Computed values

r2SCAN gives Ca16Al24Cr3TeO64 (space group I-4) a mean atomic volume of 14.8 A^3/atom.
r²SCAN+rVV10 gives La4As3 (space group I-43d) a magnetic moment of 0.00 μB/atom.
r2SCAN gives the Sr24Hf5SbO36 (2-1-11) surface (space group P-3) a surface energy γ of 0.89 J m-2.
r²SCAN+rVV10, with faces that a learned potential relaxed and DFT didn't gives Sr2Zn2As3 (space group C2/m) an E_f (5 nm NP, from slabs relaxed by MLIP, not DFT) of -0.816 eV atom⁻¹.
HSE06 predicts that BaMnO4 (space group Pnma) has a mean atomic volume of 15.4 A^3/atom. When it is measured, the volume is 15.10 Å³/atom (diffraction).
r²SCAN, with faces that a learned potential relaxed and DFT didn't gives Ba2HfO4 (space group I4/mmm) (face: (1 0 0)) an E_f (5 nm NP, from slabs relaxed by MLIP, not DFT) of -3.278 eV atom⁻¹.
r2SCAN predicts that WNiSi (space group Pnma) has a magnetic moment of 0.00 μB/atom.
r2SCAN predicts that the Nd3CuGe2 (101) surface (space group Pnma) has a vacuum work function of 2.76 eV.
r²SCAN+D4 gives a neutral Te vacancy in Ge3Te4 (space group R-3m) a M_tot(with vacancy) − M_tot(pristine) of 0.00 μ_B.
r2SCAN gives the MoIr2 (100) surface (space group Pnma) a surface energy γ of 3.15 J m-2.
r²SCANh gives Ba16Mn7CrO32 (space group C2/m) a mean atomic volume of 14.5 A^3/atom.
a search for surface states (r²SCAN) gives Ba3In2O5Cl2 (space group I4/mmm) a theoretical band gap narrowing due to unoccupied surface states of 0.00 eV, a theoretical intrusion of filled surface bands into the bulk gap of 0.00 eV and a theoretical part of the energy gap E_g taken up by surface states of 0.00 eV.
r²SCAN+rVV10 gives the CsI2 (100) surface (space group I4/mmm) a surface energy γ of 0.19 J m-2.
r²SCAN+rVV10 predicts that ScPd8 (space group I4/mmm) has a theoretical band gap E_g of 0.00 eV.
r2SCAN predicts that neutral V_Tl in Ho5Tl3 (space group I4/mcm) (Tl-rich conditions) has an E_form of 2.25 eV.
r²SCAN+rVV10 gives the (116) surface of CdZnSn2As4 (space group I-4) a surface energy γ of 0.80 J m-2.